We ran PBEsol on Ga2CO (space group No. 156) (-1.5% uniaxial strain along [11-20], other dimensions held) and found that its average DOS within approximately ±0.2 eV of the Fermi level is 0.121 states/eV per atom, its strain energy Es is 2.258 meV atom⁻¹ and its uniaxial stress (+ tensile, − compressive) is -3.842 GPa. When WSiO4 (space group F-43m) (at 1.5 GPa) is calculated with PBEsol, the a-axis length is 8.077 Å, the D_calc is 3.478 g/cm³ and the average nearest-neighbour interatomic distance is 1.666 Å. We ran LDA on Pb3GeSn2 (space group No. 44) and found that its average DOS within approximately ±0.2 eV of the Fermi level is 0.252 states/eV per atom. In the lab, InSe (P63/mmc) shows a highest zone-centre phonon of 227 cm⁻¹ (micro-Raman at room temperature). When beta-InSe (space group P63/mmc) is calculated with PBE+D4 (remark: without LO-TO splitting), the highest Γ-point phonon frequency is 226 1/cm. We ran SCAN on PtNiAl2 (space group P21) (+1.6% biaxial strain in the (010) plane, other dimensions held) (remark: doubtful) and found that its average DOS within approximately ±0.2 eV of the Fermi level is 0.202 states/eV per atom. We ran WC on TbTe2 (space group No. 129) and found that its magnetic moment per atom is 1.93 μ_B/atom. When Cs2TlBiF6 (space group No. 225) is calculated with LDA, the electron effective mass is 0.41 m₀. When Ga7P4Sb3 (space group No. 8) is calculated with PBE, the a-axis length is 13.62 Å, the lattice parameter b is 4.109 Å, the lattice parameter c is 12.26 Å, the D_calc is 4.752 g/cm³, the average nearest-neighbour interatomic distance is 2.445 Å and the β (conventional cell) is 95.78 degrees. When NbMo2CrN4 (space group No. 10) (+3% biaxial strain in the (100) plane, other dimensions held) is calculated with MACE-MPA-0 (machine-learned potential), the strain energy Es is 42.10 meV atom⁻¹ and the mean biaxial stress (tension positive) is 20.87 GPa. When InGa2As3 (space group No. 44) (+1% biaxial strain in the (010) plane) is calculated with PBEsol, the a-axis length is 4.139 Å, the lattice parameter b is 12.22 Å, the lattice parameter c is 5.864 Å, the D_calc is 5.363 g/cm³, the average nearest-neighbour interatomic distance is 2.484 Å and the shortest As–X distance (X in the first shell) is 2.456 Å. We ran LDA on MoRu (space group No. 187) (-3.6% biaxial strain in the (0001) plane, other dimensions held) and found that its average DOS within approximately ±0.2 eV of the Fermi level is 0.765 states/eV per atom and its ⟨vF⟩ is 6.042 10⁵ m/s. We ran PBE on RhCo6Ni5 (space group P3m1) (-0.8% uniaxial strain along [0001]) and found that its a-axis length is 2.536 Å, its lattice parameter c is 24.18 Å, its D_calc is 9.243 g/cm³, its average nearest-neighbour interatomic distance is 2.463 Å, its shortest Rh–X distance (X in the first shell) is 2.536 Å and its longest Rh bond length in the first coordination shell is 2.615 Å. When Ba2SrTi3O9 (space group Cmmm) (at 10 GPa) is calculated with PW91, the electron effective mass is 0.55 m₀. We ran PBEsol on SiSn (space group No. 186) (remark: doubtful: it includes the strain energy of another functional's geometry) and found that its E_f is 0.16 eV/atom. When Zn2SnGeN4 (space group No. 7) is calculated with PBE, the V/N is 12.8 Å^3/atom. We ran LDA on Cu2InAlO4 (space group P2/m) and found that its electron effective mass is 0.59 m₀. When BaCaNb2O6 (space group P4/mmm) (at 10 GPa) is calculated with PBEsol, the V/N is 12.4 Å^3/atom. We ran SevenNet-0 (machine-learned potential) on SrCeCuO4 (space group I4mm) (at 5 GPa) and found that its V/N is 12.7 Å^3/atom. Experimentally, MnCr2O4 (Fd-3m) has a saturation moment per atom of 0.1714 μB (net low-temperature moment based on neutron diffraction). When manganochromite (manganese chromite) is calculated with LDA, the magnetic moment per atom is 0.14 μ_B/atom. When NaLiBa6N2 (space group No. 187) is calculated with MACE-MPA-0 (machine-learned potential), the bulk modulus K is 10 GPa. We ran PET-MAD-S 1.6+D3(BJ) (machine-learned potential) on Bi3Te2Se (space group No. 156) and found that its E_f is -0.29 eV/atom. When NbZr2Al3N6 (space group No. 156) is calculated with MACE-MPA-0 (machine-learned potential), the E_f is -1.21 eV/atom. When Cu2AlSn (space group P-6m2) (on the lattice of Au2AlSn) is calculated with PBE, the ⟨vF⟩ is 10.45 10⁵ m/s. We ran PBEsol on In2CTe (space group No. 160) (+1.5% biaxial strain in the (0001) plane) and found that its lattice strain Δd/d0 of the (0001) planes is -0.730 %. We ran r²SCAN on GeMoCSn (space group No. 156) (remark: doubtful: it includes the strain energy of another functional's geometry) and found that its E_f is 0.77 eV/atom. In the lab, YN (Fm-3m) shows a volume of 14.50 Å³/atom (diffraction). We ran PBE on rock-salt YN (space group Fm-3m) and found that its V/N is 14.9 Å^3/atom. When orthorhombic PtSi (space group Pnma) is calculated with PET-OMat-S (machine-learned potential), the lowest ω_opt(Γ) (< 0 if imaginary) is -36.48 1/cm. When PtS (tetragonal, B17, P42/mmc) is measured, the optical gap is 0.8 eV (polycrystal). We ran r²SCAN on platinum monosulfide (space group No. 84) and found that its calculated bandgap is 0.40 eV. When SrPbHf2O6 (space group No. 25) is calculated with mBJ (remark: doubtful), the harmonic mean of the directional hole effective masses is 2.117 m₀. We ran WC on MoVS4 (space group No. 187) (remark: doubtful: it includes the strain energy of another functional's geometry) and found that its E_f is -1.05 eV/atom. When Hf2ZrTiO8 (space group No. 3) is calculated with r²SCAN, the E_f is -3.71 eV/atom. Experiment gives unstrained Co3Sn2S2 (rhombohedral shandite, R-3m) an ordered moment of 0.3 μB (for Co, earlier transport measurements as cited). When shandite-type Co3Sn2S2 (-3% biaxial strain in the (11-20) plane, other dimensions held) is calculated with LDA, the average DOS within approximately ±0.2 eV of the Fermi level is 0.651 states/eV per atom, the electron spin polarization in an energy window around EF is 3.62 %, the maximum site-projected spin moment is 0.135 μ_B, the strain energy Es is 27.97 meV atom⁻¹ and the mean biaxial stress (tension positive) is -10.94 GPa.